Formula	Symmetry	Case	Functional	Remark	Volume per atom [A^3/atom]	experiment
Mg2AgGaTe4	I-42m	-	DFT-LDA	-	30.7	-
CaLaGa2Si2	P-3m1	-	PET-OMAD-S (machine-learned potential)	-	21.5	-
CaMgNi4	F-43m	-	HSE	-	14.1	-
HfZrTi2Ta4Ge4	Amm2	-	PET-OMat-S (machine-learned potential)	-	18.0	-
HfTiSn2C4	P3m1	-	GGA-PBEsol	-	15.1	-
cobalt(II) telluride (CoTe)	P63/mmc	-	MACE-MPA-0 (machine-learned potential)	-	17.7	-
TaCu2In	Fm-3m	-	OFR2	-	15.1	-
Sc3CoNiPt	I4/mmm	-	HISS	doubtful	17.0	-
KGeTaO5	C2/c	-	GGA-PBEsol	-	13.7	KGeTaO5 (Pna21): volume 15.31 Å³/atom (diffraction)
RbK2LaBr6	R3	+0.5% (0001) biaxial strain	GGA-PBEsol	-	40.7	-
NbMo	Imma	-	HSE	-	16.5	-
Ti3TaC2	R-3m	-	r²SCAN	-	13.4	-